Computed values

PBE+U run on monoclinic Ni₃LaBaO₇ [Cm, #8] finished: average volume per atom = 15.1 Å³/atom
DFT-PBEsol run on ScPb2SbO6 [I4/mmm] finished: average volume per atom = 13.3 Å³/atom
DFT-PBE run on ScMn6Ge6 [P6/mmm] finished: average volume per atom = 14.2 Å³/atom [observed: volume = 14.33 Å³/atom (diffraction)]
MACE-MPA-0+D3(BJ) (machine-learned potential) run on orthorhombic ordered W₀.₂₅Mo₀.₇₅S₂ [Imm2, #44], under biaxial strain of -0.5% in the (010) plane finished: average volume per atom = 17.7 Å³/atom
DFT-PBEsol run on zinc blende Si₀.₅Ge₀.₅ finished: average volume per atom = 21.2 Å³/atom
DFT-r2SCAN run on CuAu-ordered Ga₀.₅Al₀.₅N [P4̄m2, #115], ε_[001] = -2%, uniaxial finished: average volume per atom = 10.8 Å³/atom
SevenNet-0 (machine-learned potential) run on BaCaTi2O6 [Imm2] finished: average volume per atom = 12.9 Å³/atom
PBE+D3(BJ) run on trigonal ZrW₃S₄Te₄ [P3m1, #156] finished: average volume per atom = 21.2 Å³/atom
PBE+D3(BJ) run on trigonal ordered Ge₀.₅Si₀.₅N [P3m1, #156] finished: average volume per atom = 13.2 Å³/atom
DFT-PBEsol run on SiGe5N8 [Pm] finished: average volume per atom = 12.2 Å³/atom
DFT-r2SCAN run on monoclinic Pb₃Sn₂Si₃ [Pm, #6] finished: average volume per atom = 30.8 Å³/atom
SevenNet-0 (machine-learned potential) run on Ta5TiC6 [C2/m], +2.4% biaxial strain in the (001) plane finished: average volume per atom = 11.4 Å³/atom